{"compound": "Zn3Mn3O8", "space_group": "C2/m", "system": "(11-1) surface, ending in Mn2O4 over Zn, from the bulk band edges", "method": "HSE06", "ionization potential (IP) [eV]": 6.98}
{"compound": "FeGa2P3O12", "space_group": "C2", "system": "(10-1) surface plane, O termination above O and GaPO2, from the bulk band edges", "method": "HSE06", "ionization potential (IP) [eV]": 9.01}
{"compound": "Mg2Mn(PO4)2", "space_group": "P21/c", "system": "(011) surface, ending in O over Mg, O, P and O, from the bulk band edges", "method": "r2SCAN+U", "ionization potential (IP) [eV]": 6.60}
{"compound": "SrFe3P4O14", "space_group": "P21/c", "system": "(100) surface plane, O (out of PO) termination above half a plane of Sr, P (out of PO) and O, from the bulk band edges", "method": "r2SCAN+U", "ionization potential (IP) [eV]": 5.65}
{"compound": "BaYAuTeSe2", "space_group": "Cmcm", "system": "(010) surface, ending in Ba over 2 Se, from the bulk band edges", "method": "r2SCAN+rVV10", "ionization potential (IP) [eV]": 2.55}
{"compound": "IrY6O12", "space_group": "R-3", "system": "(0001) surface plane, 3 O termination above 3 O and 3 Y, from the bulk band edges", "method": "HSE06", "ionization potential (IP) [eV]": 7.00}
{"compound": "C24H26Cd2N4O10", "space_group": "P-1", "system": "(010) surface plane, H (out of HO) termination above H (out of CH2O2), CH (out of CH2), H (out of CH2), Cd, CHO2 (out of CH2O2), O (out of HO) and HN, from the bulk band edges", "method": "r2SCAN+rVV10", "ionization potential (IP) [eV]": 5.89}
{"compound": "spinel MgTm2Se4", "system": "(100) surface plane, half a plane of Mg termination above Tm2Se4, from the bulk band edges", "method": "HSE06", "remark": "4f levels left out", "ionization potential (IP) [eV]": 5.95}
{"compound": "TlBaVO4", "space_group": "Pnma", "system": "(001) surface, ending in Ba over 2 O, from the bulk band edges", "method": "HSE06", "ionization potential (IP) [eV]": 5.19}
{"compound": "Zn4B6O12Te", "space_group": "I-43m", "system": "(110) surface plane, half a plane of B termination above 2 O, from the bulk band edges", "method": "HSE06", "ionization potential (IP) [eV]": 7.91}
{"compound": "AgCsBr2", "space_group": "Cmcm", "system": "(021) surface plane, Cs termination above Br, from the bulk band edges", "method": "HSE06", "ionization potential (IP) [eV]": 5.91}
{"compound": "CuAu-ordered Ga2SbAs", "system": "(100) surface plane, GaSb termination above GaAs, from the bulk band edges", "method": "r2SCAN+rVV10", "ionization potential (IP) [eV]": 4.80}
{"compound": "CoZnSr3O6", "space_group": "C2/c", "system": "(110) surface plane, Sr termination above O, from the bulk band edges", "method": "r2SCAN+U", "ionization potential (IP) [eV]": 4.13}
{"compound": "OsPr2NaO6", "space_group": "P21/c", "system": "(010) surface plane, O termination above O, from the bulk band edges", "method": "r²SCAN", "remark": "4f levels left out", "ionization potential (IP) [eV]": 4.98}
{"compound": "Al3YCl12", "space_group": "P3112", "system": "(10-10) surface plane, 2 Cl termination above 2 Al, 4 Cl, 2 Cl, Y (out of YCl2) and 4 Cl, from the bulk band edges", "method": "r2SCAN+rVV10", "ionization potential (IP) [eV]": 8.88}
{"compound": "CaBiCuSe3", "space_group": "P21/m", "system": "(001) surface, ending in Se over BiSe, from the bulk band edges", "method": "r2SCAN+rVV10", "ionization potential (IP) [eV]": 4.91}
{"compound": "glycine silver nitrate", "space_group": "P21/c", "system": "(010) surface plane, Ag termination above O, from the bulk band edges", "method": "r2SCAN+rVV10", "ionization potential (IP) [eV]": 5.36}
{"compound": "CsOH·2H2O", "space_group": "Pca21", "system": "(100) surface plane, OH termination above H and OH, from the bulk band edges", "method": "r²SCAN", "ionization potential (IP) [eV]": 6.67}
{"compound": "ZnMgSe2", "space_group": "I-42d", "system": "(102) surface plane, ZnMgSe2 termination above ZnMgSe2, from the bulk band edges", "method": "HSE06", "ionization potential (IP) [eV]": 6.53}
{"compound": "hexagonal perovskite WCr2Ba3O9", "system": "(10-10) surface plane, 2 O termination above Ba2Cr2O2, from the bulk band edges", "method": "r2SCAN+U", "ionization potential (IP) [eV]": 4.33}
{"compound": "Cd5Te4S", "space_group": "R3m", "system": "(11-20) surface plane, Cd5Te4S termination above Cd5Te4S, from the bulk band edges", "method": "r2SCAN+rVV10", "ionization potential (IP) [eV]": 5.44}
{"compound": "InNbO4", "space_group": "C2/m", "system": "(010) surface, ending in InNbO4 over InNbO4, from the bulk band edges", "method": "HSE06", "ionization potential (IP) [eV]": 7.76}
{"compound": "barium gallate", "space_group": "Cmc21", "system": "(010) surface plane, O termination above 2 Ga, from the bulk band edges", "method": "HSE06", "ionization potential (IP) [eV]": 7.98}
{"compound": "Cu2O", "space_group": "Pn-3m", "system": "(111) surface, ending in O over 4 Cu, from the bulk band edges", "method": "r²SCAN", "ionization potential (IP) [eV]": 4.87, "lab value": "ionisation energy = 5.54 eV (cuprite, simple cubic, (111) face, 300 K, photoemission with 6 eV laser light)"}
{"compound": "Si2BP", "space_group": "I-42d", "system": "(001) surface plane, BP termination above 2 Si, from the bulk band edges", "method": "HSE06", "ionization potential (IP) [eV]": 5.38}
{"compound": "Mo2ZnO4", "space_group": "Fd-3m", "system": "(110) surface plane, half a plane of MoO2 termination above ZnMoO2, MoO2 and ZnMoO2, from the bulk band edges", "method": "HSE06", "ionization potential (IP) [eV]": 4.53}
{"compound": "ZrAl2Er2Ba5O13", "space_group": "P63/mmc", "system": "(10-10) surface plane, Al2O (out of Ba3Er2Al2O3) termination above half a plane of O, Ba3Er2O2 (out of Ba3Er2Al2O3) and 4 O, from the bulk band edges", "method": "r²SCAN", "remark": "4f levels left out", "ionization potential (IP) [eV]": 4.50}
{"compound": "magnesium chromate", "space_group": "Cmcm", "system": "(112) surface plane, O termination above O, O and CrO, from the bulk band edges", "method": "HSE06", "ionization potential (IP) [eV]": 9.14}
{"compound": "PtZnF6", "space_group": "R-3", "system": "(01-12) surface plane, half a plane of F termination above 2 F and ZnPt, from the bulk band edges", "method": "r²SCAN", "ionization potential (IP) [eV]": 9.12}
{"compound": "Sm2O2Se", "space_group": "P-3m1", "system": "(10-10) surface plane, half a plane of Se termination above SmO, from the bulk band edges", "method": "HSE06", "remark": "4f levels left out", "ionization potential (IP) [eV]": 6.05}
{"compound": "stannous phosphate", "space_group": "P21/c", "system": "(001) surface plane, Sn termination above O, from the bulk band edges", "method": "HSE06", "ionization potential (IP) [eV]": 6.33}
{"compound": "MgO2", "space_group": "Pa-3", "system": "(210) surface, ending in O over Mg, from the bulk band edges", "method": "HSE06", "ionization potential (IP) [eV]": 7.15}